DFT results

Q: What does hybrid DFT (HSE06) give for CuInSiTe4 (I-4)?
A: The calculated lowest direct bandgap is 1.945 eV and the harmonic mean of the directional hole effective masses is 0.295 m0.

Task: estimate the hybrid DFT (HSE06) result for BeCN2 (I-42d) (at 3 GPa).
Answer: calculated lowest direct bandgap 5.796 eV

Q: What does HISS+SOC give for Ag3LiI4 (I-42m, no. 121) (+3% biaxial (001) strain at constant perpendicular cell length)?
A: The calculated lowest direct bandgap is 3.158 eV.

Task: estimate the DFT (r2SCAN) result for AgLaO3 (Ama2, no. 40) (lattice parameters set to LaCuO3 values).
Answer: calculated lowest direct bandgap 1.667 eV

Q: What does DFT (LDA) give for tetragonal MgF2?
A: The calculated lowest direct bandgap is 6.754 eV.
When it is measured, the band gap is 12.4 eV (reflectance).

Q: What does hybrid DFT (HSE06) give for Ca2Cd3Se4Te (Cm) (+0.75% uniaxial strain along [100])?
A: The calculated lowest direct bandgap is 1.963 eV, the strain energy per atom is 0.328 meV per atom and the axial stress under uniaxial loading (tensile positive) is 0.549 GPa.

Task: estimate the hybrid DFT (HSE06) result for ordered Ga0.4Al0.6As0.6Sb0.4 (Imm2, no. 44) (+1.5% (001) biaxial strain).
Answer: calculated lowest direct bandgap 1.381 eV, strain energy per atom 3.676 meV per atom and average in-plane normal stress (+ tensile, − compressive) 1.523 GPa

Q: What does GW (G₀W₀@r²SCAN) give for PtSnS4 (Imma, no. 74)?
A: The calculated lowest direct bandgap is 2.000 eV.

Task: estimate the rSCAN result for open-framework Si (Si24) (Cmcm, no. 63) (uniaxial [010] strain of +1.6%, laterally clamped).
Answer: calculated lowest direct bandgap 0.777 eV
In experiments on unstrained Si (Cmcm), the smallest direct gap is 1.51 eV (single crystal, optical absorption).

Task: estimate the hybrid DFT (HSE06) result for NbSrNO2 (P4mm, no. 99) (+4.5% [100]/[001] shear strain).
Answer: calculated lowest direct bandgap 3.376 eV
In experiments on unstrained NbSrNO2 (perovskite, I4/mcm), the band gap is 1.8 eV (powder, UV-vis diffuse reflectance spectroscopy).

Q: What does r²SCAN+SOC give for In2ZnS2Se2 (P1, no. 1)?
A: The calculated lowest direct bandgap is 1.641 eV.

Task: estimate the hybrid DFT (HSE06) result for rock-salt SrO (Fm-3m).
Answer: calculated lowest direct bandgap 4.890 eV
As measured, it has a smallest direct gap of 5.79 eV (NaCl type, single crystal, 2 K, direct gap at X point).